* CdI2-type HfSe2, +2.4% shear deformation between [1-100] and [11-20]: HSE06+D3(BJ) calculated direct band gap 2.053 eV; vs measured: unstrained HfSe2 (1T, P-3m1): smallest direct gap = 2.02 eV (reflectivity)
* SrFeOsO6 [P312]: LDA+U (remark: doubtful) highest spin moment of any atom 4.227 μB, enthalpy of mixing ΔH_mix from the P-31m end members SrOs2O6 and SrFe2O6 -152.7 meV atom⁻¹
* AlPO4 [P2/c]: r2SCAN volume per atom 8 Å³ per atom; vs measured: AlPO4 (P3121): volume = 12.89 Å³/atom (diffraction)
* TiZr2S2Se4 [C2/m], +0.75% biaxial strain in the (010) plane: r2SCAN+D3(BJ) calculated band-gap energy 0.4 eV
* CsBeBrCl2 [Cc], ε_[100] = -2.4%, uniaxial: PET-OMat-S (machine-learned potential) (remark: doubtful: it relaxed to a cell whose proportions differ from the given one's by over 8%) ΔE vs. the undeformed cell 0.868 meV atom⁻¹, σ (uniaxial, tension positive) -0.351 GPa
* ordered Zn0.75Hg0.25Se [P-43m]: PBEsol frequency of the highest optical mode at Γ in the computed cell 210.6 cm-1, enthalpy of mixing ΔH_mix from the F-43m end members ZnSe and HgSe 14.67 meV atom⁻¹
* TiV2Sb [Ama2], in the unit cell of TiNb2Sb: PBEsol calculated band-gap energy 0.0 eV
* TiAg3 [P63/mmc], -2% biaxial strain in the (0001) plane: MACE-MPA-0 (machine-learned potential) ΔE vs. the undeformed cell 7.859 meV atom⁻¹, average in-plane normal stress (+ tensile, − compressive) -3.841 GPa